First-principles data

| Compound | Space group | Case | Theory | Result | expt. |
|---|---|---|---|---|---|
| BaB2OF6 | C2 | - | PBE | mass density 3.08 g/cm3; cohesive energy of the solid 5.59 eV/atom | - |
| BaLu2ZnO5 | Pmmn | - | HSE06 | calculated energy band gap 4.21 eV | - |
| SrGeIrO6 | P312 | - | HSE06 | E_form -1.54 eV/atom | - |
| Ba(HF2)F | P42/mnm | - | G0W0 with spin-orbit coupling | calculated energy band gap 9.95 eV | - |
| platinum iodide PtI2 | I41/a | - | HSE06+D3 | magnetic moment per atom 0.00 Bohr magnetons per atom | - |
| manganese chloride MnCl | P-3m1 | - | r2SCAN+U+rVV10 | magnetic moment per atom 0.00 Bohr magnetons per atom | - |
| Bi2B2O3Te3 | P-1 | - | r2SCAN+rVV10 | atomic volume 22.8 A^3/atom | - |
| calcium beryllium phosphide Ca2BeP2 | Pbcm | - | r2SCAN+rVV10 | magnetic moment per atom 0.00 Bohr magnetons per atom | - |
| YbOCl | R-3m | - | the free ion's multiplets | theoretical free-ion effective moment per f ion at 300 K 4.5 μ_B | - |
| KCr(SeO4)2 | C2/m | - | r2SCAN | current spin polarization along the optimal direction 0.0 %; largest altermagnetic band splitting 0.00 eV; mean altermagnetic spin-splitting energy ⟨ΔE⟩ 0.000 eV | - |
| NaAlV3O8 | Cm | - | r2SCAN+U | E_form -2.58 eV/atom | - |
| potassium sodium tungsten oxide KNa3WO5 | C2/m | - | PBE | atomic volume 15.3 A^3/atom | volume = 15.13 Å³/atom (diffraction) |
| SbCl5·H2O | P1 | - | optB86b-vdW | calculated minimum vertical gap between the valence and conduction bands 2.28 eV | - |
| YPt | Pm-3m | - | PBE | G-modulus 39 GPa; Young's modulus E 104 GPa | - |
| lutetium ruthenium germanide Lu4Ru7Ge6 | Im-3m | - | PBE | mass density 10.73 g/cm3; ΔE vs. competing phases -8 meV/atom; cohesive energy of the solid 5.66 eV/atom; DOS at the Fermi level 0.75 per eV per atom | - |
| ytterbium nickel aluminum oxide Yb6Ni3Al7O24 | I-43d | double counting: following, kelvin: 1200 | PBEsol+DMFT at 1200 K with no 4f levels on trivalent Yb, paramagnetic | paramagnetic DMFT band gap 3.5 eV; largest long-lived local moment of the paramagnet along a single axis from dynamical mean-field theory 2.7 μ_B; largest equal-time local moment along one axis in DMFT 2.73 μ_B | - |
| cesium sodium tungsten sulfide CsNaWS4 | I-4 | - | HSE06 | calculated energy band gap 2.78 eV | - |
| sodium manganese selenide NaMnSe2 | I-42d | - | PBE | maximum local magnetic moment 3.28 μ_B; magnetisation μ_0M 0.00 T; magnitude of the spin polarization at the Fermi level 0.0 %; energy gain of the FM state over the most stable alternative spin configuration -59 meV per magnetic atom | - |
| CsIO4 | Pnma | - | r2SCAN | E_form -0.75 eV/atom | - |
| cadmium telluride CdTe | P4/nmm | - | PBE | atomic volume 35.9 A^3/atom | CdTe (F-43m): volume = 34.01 Å³/atom (diffraction) |
| gallium vanadium oxide GaVO3 | R3c | - | PBE | mass density 5.48 g/cm3; ΔE vs. competing phases 92 meV/atom; cohesive energy of the solid 5.43 eV/atom; DOS at the Fermi level 0.53 per eV per atom | - |
| potassium strontium phosphide K2SrP6 | P-6m2 | - | LAK | E_form -0.59 eV/atom | - |
| perovskite RbMnF3 | - | - | r2SCAN | maximum local magnetic moment 4.22 μ_B; magnetisation μ_0M 0.00 T; energy gain of the FM state over the most stable alternative spin configuration -46 meV per magnetic atom | - |
| calcium indium gallium phosphide Ca2InGa3P4 | P3m1 | - | LDA | magnetic moment per atom 0.00 Bohr magnetons per atom | - |